{"compound": "Mo6ReIr", "space_group": "Pm-3", "method": "HSE", "calculated band gap [eV]": 0.0}
{"compound": "ZrSi (zirconium monosilicide)", "space_group": "F-43m", "method": "HSE06 with spin-orbit coupling", "calculated band gap [eV]": 0.3, "lab value": "ZrSi (phase not stated): band gap 0 eV (metallic, no gap)"}
{"compound": "NaPrGeTeS2", "space_group": "P3m1", "method": "HSE", "remark": "4f levels left out", "calculated band gap [eV]": 1.7}
{"compound": "AgAuCl2", "space_group": "R-3m", "method": "HSEsol", "calculated band gap [eV]": 2.8}
{"compound": "K2SnH6", "space_group": "Fm-3m", "method": "HSE", "calculated band gap [eV]": 2.2}
{"compound": "Cs2Pd3PtSe6", "space_group": "R-3m", "method": "HSE", "calculated band gap [eV]": 2.0}
{"compound": "K5Sr2O2", "space_group": "P4/mmm", "method": "r²SCAN", "calculated band gap [eV]": 0.0}
{"compound": "CsCdAlAs2", "space_group": "Pnma", "method": "HSE06+D3", "calculated band gap [eV]": 0.9}
{"compound": "Pb3WO6", "space_group": "R3", "method": "HSE", "calculated band gap [eV]": 3.4}
{"compound": "FeAlTiO5", "space_group": "Cmc21", "method": "r²SCAN+U", "calculated band gap [eV]": 2.7}
{"compound": "LiGaTe2 (lithium gallium telluride)", "space_group": "Pna21", "method": "r²SCAN+rVV10", "calculated band gap [eV]": 2.0, "lab value": "LiGaTe2 (chalcopyrite, I-42d): band gap 2.41 eV (single crystal, 298 K)"}
{"compound": "InSbO3", "space_group": "Pnma", "method": "DD-r²SCANH with spin-orbit coupling", "calculated band gap [eV]": 3.5}
{"compound": "α-sodium trioxovanadate(V)", "method": "HSE", "calculated band gap [eV]": 4.8, "lab value": "band gap 3.1 eV (powder, 295 K, diffuse reflectance)"}
{"compound": "Fe2Al2As2O9", "space_group": "Pbam", "method": "r²SCAN+U", "calculated band gap [eV]": 2.8}
{"compound": "Li3Ni7TiO11", "space_group": "P1", "method": "r²SCAN", "calculated band gap [eV]": 0.5}
{"compound": "CaSc4B4ON2", "space_group": "P3m1", "method": "r²SCAN", "calculated band gap [eV]": 0.0}
{"compound": "LiCaMgAlS4", "space_group": "Pc", "method": "GGA-PBEsol", "calculated band gap [eV]": 2.8}
{"compound": "FeRuTe2Se2", "space_group": "Pm", "method": "r²SCAN+rVV10", "calculated band gap [eV]": 0.6}
{"compound": "MoO3 (molybdenum(VI) oxide)", "space_group": "P63", "method": "HSE", "calculated band gap [eV]": 3.7, "lab value": "MoO3 (Pnma): band gap 2.9 eV (direct)"}
{"compound": "BeSiSe3", "space_group": "Cm", "method": "r²SCAN", "calculated band gap [eV]": 1.1}
{"compound": "B2O3 (boron trioxide)", "space_group": "Aea2", "method": "HSE", "calculated band gap [eV]": 10.5, "lab value": "B2O3 (phase not stated): band gap 9.0 eV"}
{"compound": "CoNiP4", "space_group": "P2/m", "method": "r²SCAN", "calculated band gap [eV]": 0.0}
{"compound": "TaBeSi", "space_group": "P63/mmc", "method": "r²SCAN", "calculated band gap [eV]": 0.0}
{"compound": "MnCu2", "space_group": "I4/mmm", "method": "r²SCAN", "calculated band gap [eV]": 0.0}